Calculated properties

Calculations on the (111) surface of L12 ZrAl3 (Pm-3m) (11.8 Å film) with DFT-r2SCAN yield a workfunction of 4.46 eV. In experiments on ZrAl3 (phase not stated), the work function is 3.31 eV (1400 K, approximate).
Calculations on Ba2TbNbO6 (I4/m) with DFT-r2SCAN yield a mean atomic volume of 15.2 Å^3/atom. Experiment gives Ba2TbNbO6 (I4/m) a volume of 15.19 Å³/atom (diffraction).
Calculations on a neutral Ca vacancy in CaMg2S3 (Immm) (30-atom cell, from the pure elements) with DFT (LDA) (remark: doubtful: it includes the strain energy of another functional's geometry) yield a formation enthalpy of 7.52 eV.
With DFT-r2SCAN, we obtain for Cl_{O} (site 2 of 3) in MgO (Ibam) (substitution level 1/24) a calculated widest DOS gap near the Fermi level EF of 3.652 eV and a calculated electronic gap between occupied and empty levels of 0.000 eV. Experimentally, undoped MgO (cubic, Fm-3m) has a band gap of 7.5 eV.
With DFT-PBEsol, we obtain for neutral Ir_{Ta} in TaNb5Ir2 (P-4m2) (32-atom cell, μi = μi(pure element)) a formation enthalpy of 0.09 eV.
With MS0, we obtain for CaSn2 (R-3m) (remark: doubtful: it includes the strain energy of another functional's geometry) a ΔHf of -0.50 eV per atom.
With DFT-PBEsol, we obtain for In3CuAl3Ge2 (P-62m) a ΔHf of 0.04 eV per atom.
Calculations on neutral V_{Ge} (site 5 of 8) in Sn7SiGe8 (Cm) (48-atom host supercell) with DFT-PBEsol (remark: doubtful: a label or description may not fit the structure that was computed) yield an average DOS within approximately ±0.4 eV of the Fermi level of 0.203 states/eV per atom.
With RPA@PBEsol, we obtain for Nb3CoRu2Si3 (Amm2) (remark: doubtful: it includes the strain energy of another functional's geometry) an enthalpy of mixing ΔH_mix from the P-62m end members NbRuSi and NbCoSi of 10.46 meV per atom.
With DFT-r2SCAN, we obtain for ZrTi3Nb3 (P21/m) a lattice parameter along the a axis of 7.262 angstrom, a cell length b of 4.775 angstrom, a lattice parameter c of 8.109 angstrom, a ρ of 6.634 g/cm³, a ⟨dNN⟩ of 2.716 angstrom and a conventional unit-cell parameter β of 113.9 °.
With DFT-PBEsol, we obtain for a neutral La vacancy in LaCoC (P42/mmc) (24-atom cell) (remark: doubtful) an average DOS within approximately ±0.4 eV of the Fermi level of 0.745 states/eV per atom.
Calculations on neutral V_{As} (site 1 of 2) in Ga6NP3As2 (Pm) (24-atom host supercell) with SCAN (remark: doubtful) yield a net spin magnetisation per cell of 0.073 Bohr magnetons and a largest atomic spin magnetic moment of 0.008 Bohr magnetons.
Calculations on CrPtPd6 (P4/mmm) with vdW-DF-C09 yield an average DOS within approximately ±0.4 eV of the Fermi level of 1.413 states/eV per atom, a spin polarisation in the vicinity of the Fermi level of 30.21 % and a largest atomic spin magnetic moment of 2.849 Bohr magnetons.
Calculations on SrRuNiO6 (P312) with DFT-PBEsol yield an average DOS within approximately ±0.2 eV of the Fermi level of 0.553 states/eV per atom, a spin polarisation in the vicinity of the Fermi level of 62.29 %, a shear modulus (VRH average) of 30.21 GPa, a VRH Young's modulus of 82.64 GPa, a C11 of 197.5 GPa and a C12 of 115.4 GPa.
With DFT-PBEsol, we obtain for Cd_{Cu} in Y2ScNiCu2Al3 (Amm2) (substitution level 1/8) an average DOS within approximately ±0.4 eV of the Fermi level of 0.725 states/eV per atom.
Calculations on a (001)-oriented SrY2F8 surface (C2) (film thickness 5.1 Å) with DFT (LDA) yield an electron affinity of 1.97 eV.
With WC, we obtain for the (110) surface of RhCoAl2 (Fm-3m) (4.1 Å film) (remark: doubtful: it includes the strain energy of another functional's geometry) a specific surface energy of 2.28 J/m2.
Calculations on Ag_{Mg} in Mg3Y3PtPd2 (P31m) (substitution level 1/9) with r2SCAN+SOC (remark: doubtful: it includes the strain energy of another functional's geometry) yield a substitutional energy of 0.21 eV.
Calculations on a (100)-oriented LaCuNiGe2 surface (I-4m2) (film thickness 8.3 Å) with DFT-r2SCAN (remark: doubtful) yield an average DOS within approximately ±0.2 eV of the Fermi level of 0.658 states/eV per atom.
Calculations on Sr3AsSb (Pmmn) with PET-OMAD-S+D3(BJ) (machine-learned potential) yield a ΔHf of -1.12 eV per atom.
Calculations on Zr3Ti3CoSe2 (P-62m) with DFT-r2SCAN yield a lattice parameter along the a axis of 7.155 angstrom and a lattice parameter c of 3.508 angstrom.
Calculations on Au3Cu3Ga (P63/m) with BLYP yield a calculated band gap of 0.00 eV.
Calculations on Cd_{Ag} (next to 8 Ag and 4 Cu) in Ag5Cu4 (P31m) (dopant: Cd, 6.67%) with DFT-HSE06 (remark: doubtful) yield an average DOS within approximately ±0.4 eV of the Fermi level of 0.282 states/eV per atom.
With WC, we obtain for In2Al3As4Sb (Imm2) (remark: doubtful: it includes the strain energy of another functional's geometry) a ΔHf of -0.28 eV per atom.
With DFT-r2SCAN, we obtain for a neutral N vacancy in TaNbN2 (P-62m) (36-atom cell, from the pure elements) a formation enthalpy of 5.05 eV.
With DFT-HSE06, we obtain for a (11-20)-oriented MgLaSc2Pd4 surface (R-3m) (film thickness 11.4 Å) an average DOS within approximately ±0.2 eV of the Fermi level of 0.535 states/eV per atom.
Calculations on neutral Rh_{Pd} (next to 6 Pd and 6 Rh) in Rh2Pd7 (P-31m) (27-atom host supercell) with DFT-r2SCAN yield a mean outward displacement of first-shell atoms from the defect site of -0.020 angstrom and a maximum host-atom displacement Δr_max of 0.038 angstrom.
Calculations on the (001) surface of CdAs2 (P41212) (10.3 Å film) with HISS yield a calculated smallest direct gap of 2.133 eV.
Calculations on Ta3AgAu (I4mm) with SevenNet-l3i5 (machine-learned potential) yield an elastic-constant Debye temperature TD of 194.5 K.
With DFT-PBEsol, we obtain for Al2GeTe (I-42d) a calculated band gap of 0.98 eV.
Calculations on HgZn2S3 (Cmc21) with DFT-HSE06 yield a ΔHf of -0.71 eV per atom.
Calculations on Pt3PdNi2Si6 (Pmm2) with DFT-HSE06 yield an average DOS within approximately ±0.4 eV of the Fermi level of 0.199 states/eV per atom.